## YCo2NiZn2 in P6/mmm
r2SCAN results
volume: 14.8 Å³/atom

## Tl2O2F in C2/m
r2SCAN+rVV10 results
calculated band gap: 0.52 eV

## trigonal Cs6RbTlO4 in P3m1
r2SCAN+rVV10 results
shear modulus: 6 GPa
Young's modulus: 15 GPa

## Cd2P6O17 in P21/c
r2SCAN+rVV10 results
bulk modulus: 44 GPa

## WXeBr6 in C2/c, no spin
r2SCAN+rVV10 results
energy of formation: -0.48 eV/atom

## monoclinic Na3ScO2(N3)2 in C2/m
r2SCAN results
net moment: 0.00 μB/atom

## hexagonal Zr3V3Si2B in P-62m
r2SCAN results
energy of formation: -0.66 eV/atom

## cubic LiCa2Ga in Fm-3m
PBE results
volume: 26.3 Å³/atom

## orthorhombic K2AgNbS4 in Fddd
r2SCAN+rVV10 results
volume: 26.9 Å³/atom
measured: volume = 27.62 Å³/atom (diffraction)

## rhombohedral KCd4P3 in R-3m
r2SCAN+rVV10 results
calculated band gap: 0.30 eV

## orthorhombic EuIrSnGe in Cmc21
r2SCAN results
density: 10.19 g/cm³
energy above competing phases: 74 meV/atom
cohesive energy: 4.75 eV/atom
states at Fermi level: 0.54 per eV per atom

## orthorhombic LiF in Cmc21
HSE06 results
calculated least direct gap: 8.74 eV
density: 1.93 g/cm³
measured: LiF (NaCl structure, Fm-3m): band gap = 13.6 eV; LiF (NaCl type, Fm-3m): density = 2.64 g/cm³

## D019 Fe3Sn
PBE results
energy of formation: 0.05 eV/atom

## monoclinic Co3CrO4(OH)4 in Pm
HSE06 results
calculated band gap: 3.17 eV

## orthorhombic RbY2CuSe4 in Cmcm
r2SCAN results
calculated least direct gap: 1.26 eV

## trigonal Rb2AgBiI6 in P-3
r2SCAN+rVV10 results
volume: 41.5 Å³/atom